Computed values

[DFT (r2SCAN)] Zr5NbMn6 (space group Immm): volume = 18.5 Å³ per atom
[DFT (r2SCAN)] GaOsThY (space group Amm2, orthorhombic): volume = 23.4 Å³ per atom
[r2SCAN+rVV10] NbCsBr₆ (space group C2/c, monoclinic): volume = 32.4 Å³ per atom
[r2SCAN+rVV10] SnVTe4 (space group C2/m): volume = 29.3 Å³ per atom
[r2SCAN+rVV10] Cd₃Na₂Cl₈ (space group C2/m, monoclinic): volume = 25.4 Å³ per atom
[DFT (r2SCAN)] Al₆RhSr (space group P4/mmm, tetragonal): volume = 19.7 Å³ per atom
[DFT (r2SCAN)] RuCaO₃ (space group R-3c, rhombohedral): volume = 11.4 Å³ per atom [lab value: RuCaO3 (Pnma): volume 11.29 Å³/atom (diffraction)]
[r2SCAN+rVV10] Yb₂Cl₃ (space group C2/m, monoclinic): volume = 27.4 Å³ per atom
[r2SCAN+rVV10] InNa₂SbSe₄ (space group P2/m, monoclinic): volume = 24.6 Å³ per atom
[DFT (r2SCAN)] Bi₂CuTi₈ (space group C2/m, monoclinic): volume = 18.0 Å³ per atom
[r2SCAN+rVV10] Sb₃SCl₇ (space group Cm, monoclinic): volume = 30.3 Å³ per atom
[DFT (r2SCAN)] AlSrF₆ (space group R-3m, rhombohedral): volume = 12.1 Å³ per atom
[DFT (r2SCAN)] Cd₂KP₃O₁₀ (space group P2₁/m, monoclinic): volume = 13.1 Å³ per atom
[r2SCAN+rVV10] SmPrNa₂Se₄ (space group P2/m, monoclinic): volume = 26.7 Å³ per atom
[DFT (r2SCAN)] Sn₂In₃NiY₃ (space group P-62m, hexagonal): volume = 23.8 Å³ per atom
[DFT (r2SCAN)] YCeSeS (space group R3m, rhombohedral): volume = 24.1 Å³ per atom
[DFT (r2SCAN)] Sc2MgCu3 (space group P-3m1): volume = 16.4 Å³ per atom
[DFT (r2SCAN)] Zn₈NbTi₃ (space group P3m1, trigonal): volume = 14.8 Å³ per atom
[r2SCAN+rVV10] CrAgBaTe₃ (space group P2₁/m, monoclinic): volume = 28.8 Å³ per atom
[DFT (r2SCAN)] URu2Si2 (space group I4/mmm): volume = 16.6 Å³ per atom [lab value: volume 16.30 Å³/atom (diffraction)]
[DFT (r2SCAN)] RuNi₃La₄ (space group Pmm2, orthorhombic): volume = 22.8 Å³ per atom
[DFT (r2SCAN)] In₂BaGe (space group Cmcm, orthorhombic): volume = 30.2 Å³ per atom
[DFT (r2SCAN)] SnRh₈La₃ (space group R3m, rhombohedral): volume = 18.3 Å³ per atom
[DFT (r2SCAN)] Be₂KH₅ (space group C2, monoclinic): volume = 11.0 Å³ per atom